- HoRhCoIn4 in Pnma: DFT (PBE) average volume per atom 20.6 Å^3/atom
- Ga2Al2SbAs3 in Cm, +2.25% biaxial strain in the (010) plane: MACE-MPA-0 (machine-learned potential) average volume per atom 25.6 Å^3/atom
- Ti4MoN5 in C2/m, -1% biaxial strain in the (001) plane: PET-OMAD-S (machine-learned potential) average volume per atom 9.3 Å^3/atom
- Ge3SnO8 in C2/m: DFT (PBEsol) average volume per atom 10.1 Å^3/atom
- FePd in R-3m: DFT (PBE) average volume per atom 13.9 Å^3/atom
- Rb2CaH2Cl2 in P4/mmm: PBE+D4 average volume per atom 29.9 Å^3/atom
- NiAl3 in R-3m, +0.75% uniaxial strain along [0001]: DFT (PBE) average volume per atom 14.6 Å^3/atom
- ZnSe, -1.5% biaxial strain in the (110) plane: DFT (PBEsol) average volume per atom 22.0 Å^3/atom; vs lab value: unstrained ZnSe (F-43m): volume 22.76 Å³/atom (diffraction)
- Mg2SiO4 in P-3m1: DFT (PBEsol) average volume per atom 10.5 Å^3/atom; vs lab value: Mg2SiO4 (Pnma): volume 10.37 Å³/atom (298 K, diffraction)
- La2MnCoSi2 in P-4m2: DFT (PBEsol) average volume per atom 19.3 Å^3/atom
- CsBi2 in Fd-3m: PET-OMAD-S (machine-learned potential) average volume per atom 37.1 Å^3/atom
- LiRuIn2 in Fm-3m: DFT (PBEsol) average volume per atom 16.6 Å^3/atom; vs lab value: volume 16.69 Å³/atom (diffraction)
- ordered Cd0.8Zn0.2S0.4Se0.6 in Imm2: PET-OMat-S+D3(BJ) (machine-learned potential) average volume per atom 25.9 Å^3/atom
- InN in F-43m, -0.8% biaxial strain in the (001) plane: PET-MAD-S 1.6 (machine-learned potential) average volume per atom 15.5 Å^3/atom; vs lab value: unstrained InN (P63mc): volume 15.39 Å³/atom (diffraction)
- InP, -1% uniaxial strain along [110]: DFT (PBE) average volume per atom 26.3 Å^3/atom; vs lab value: unstrained InP (F-43m): volume 25.03 Å³/atom (diffraction)
- WTiO4 in Cmmm, +3% uniaxial strain along [010]: PET-MAD-S 1.6 (machine-learned potential) average volume per atom 11.0 Å^3/atom
- NbO2 in I41/amd: DFT (r2SCAN) average volume per atom 11.8 Å^3/atom; vs lab value: NbO2 (I41/a): volume 11.72 Å³/atom (diffraction)
- NaNiO2 in Cmcm, spins alternating (001) planes: DFT (PBEsol) average volume per atom 9.8 Å^3/atom; vs lab value: NaNiO2 (C2/m): volume 9.98 Å³/atom (diffraction)
- NaCl-type InTe, at 4 GPa: DFT (PBEsol) average volume per atom 27.3 Å^3/atom; vs lab value: InTe (Fm-3m) at ambient pressure: volume 29.22 Å³/atom (diffraction)
- ordered Ge0.25Si0.75 in P-4m2: DFT (LDA) average volume per atom 20.1 Å^3/atom
- Ba2Co2Pd3Al4 in Cmce: DFT (PBE) average volume per atom 19.9 Å^3/atom
- IrAl5 in R-3c, -1.6% biaxial strain in the (0001) plane: RPBE average volume per atom 15.1 Å^3/atom
- MgMnSeTe in Pmm2: PBEsol+U (remark: not the ground state) average volume per atom 29.2 Å^3/atom
- AgInSe2 in R-3m, +2.4% uniaxial strain along [1-100]: PET-OMat-S (machine-learned potential) average volume per atom 23.4 Å^3/atom; vs lab value: unstrained AgInSe2 (I-42d): volume 27.00 Å³/atom (diffraction)